Computed values

r²SCANh predicts that FeTbO3 (Pnma) has a lattice constant a of 5.594 Å, a lattice constant b of 7.601 Å and a unit cell dimension c of 5.280 Å. When it is measured, a = 5.602, b = 7.635, c = 5.326 Å (diffraction, on the paper's own axes). PBE0 gives SbTeI (C2/m) a lattice constant a of 14.693 Å, a lattice constant b of 4.270 Å, a unit cell dimension c of 9.683 Å and a β of 130.99 deg. Experimentally, SbTeI (C2/m) has a = 13.698, b = 4.229, c = 9.191 Å (monoclinic, single crystal, single-crystal XRD, on the paper's own axes). PBEsol predicts that Sn4As3 (R-3m) has a lattice constant a of 4.083 Å and a unit cell dimension c of 35.860 Å. Experimentally, it has a = 4.09, c = 36.06 Å (laitakarite type). PBE+U gives ZnCo2O4 (Fd-3m) a lattice constant a of 8.159 Å. When it is measured, a = 8.087 Å (powder X-ray diffraction). r²SCAN predicts that Cu2ZnSnSe4 (I-42m) has a lattice constant a of 5.690 Å and a unit cell dimension c of 11.417 Å. In the lab, it shows a = 5.681, c = 11.34 Å (stannite, 300 K). revPBE+D3 predicts that ReK2H9 (P-62m) has a lattice constant a of 9.414 Å and a unit cell dimension c of 5.453 Å. In the lab, ReK2H9 (P-62m) shows a = 9.585, c = 5.532 Å (powder, synchrotron X-ray diffraction). PBE predicts that D88 Zr5Si3 has a lattice constant a of 8.002 Å and a unit cell dimension c of 5.576 Å. In the lab, Zr5Si3 (P63/mcm) shows a = 7.886, c = 5.558 Å (diffraction). PBE+D3 gives CsCl-type AlNi a lattice constant a of 2.857 Å. When it is measured, a = 2.882 Å (B2). PBE0 gives ZrPd (Cmcm) a lattice constant a of 3.319 Å, a lattice constant b of 10.464 Å and a unit cell dimension c of 4.353 Å. HSEsol predicts that Cu2O5S (C2/m) has a lattice constant a of 9.321 Å, a lattice constant b of 6.264 Å, a unit cell dimension c of 7.653 Å and a β of 122.85 deg. Experiment gives it a = 9.355, b = 6.312, c = 7.628 Å (monoclinic dolerophanite, C2/m setting, x-ray diffraction, on the paper's own axes). r²SCAN+D3 gives paramelaconite (Cu4O3) a lattice constant a of 5.760 Å and a unit cell dimension c of 9.844 Å. Experiment gives Cu4O3 (I41/amd) a = 5.837, c = 9.932 Å (paramelaconite). vdW-DF2 gives kesterite ZnCu2GeSe4 a lattice constant a of 5.862 Å and a unit cell dimension c of 11.647 Å. When it is measured, a = 5.607, c = 11.04 Å (powder XRD). r²SCAN0 predicts that cubic SrF2 has a lattice constant a of 5.767 Å. In experiments on it, a = 5.794 Å (fluorite type (C1)). optB88-vdW predicts that SrHI3O9 (P21/c) has a lattice constant a of 7.078 Å, a lattice constant b of 15.975 Å, a unit cell dimension c of 7.350 Å and a β of 93.29 deg. SCAN gives AlB2-type ZrB2 a lattice constant a of 3.162 Å and a unit cell dimension c of 3.553 Å. As measured, it has a = 3.167 Å (AlB2 type). LAK gives KSbSe2 (P-1) (remark: it relaxed far from the starting structure) a lattice constant a of 6.584 Å, a lattice constant b of 6.556 Å, a unit cell dimension c of 12.529 Å, a unit cell angle ∠(b, c) of 90.42 deg, a β of 95.70 deg and a lattice angle γ of 90.29 deg.